{"compound": "(100) SiGeN2O surface", "space_group": "P21, #4", "system": "19.1-Å-thick slab", "method": "HSE06@PBE", "calculated minimum direct band gap [eV]": 4.875}
{"compound": "hexagonal diamond (carbon)", "system": "(0001) slab, 18.7-Å-thick slab passivated with hydrogen", "method": "HSE06@PBE", "calculated minimum direct band gap [eV]": 2.896, "expt.": "bulk C (diamond, Fd-3m): smallest direct gap 7.12 eV (natural diamond, onset of direct absorption, optical absorption)"}
{"compound": "GaAl3As3Sb", "space_group": "Cm", "system": "(010) surface, 6.1 Å film", "method": "LDA", "remark": "doubtful: the gap is so narrow that the bands may be crossed or inverted", "calculated minimum direct band gap [eV]": 0.198}
{"compound": "wurtzite indium(III) nitride", "space_group": "P63mc, #186", "method": "HSE06", "calculated minimum direct band gap [eV]": 0.745, "expt.": "band gap 0.7 eV (photoluminescence)"}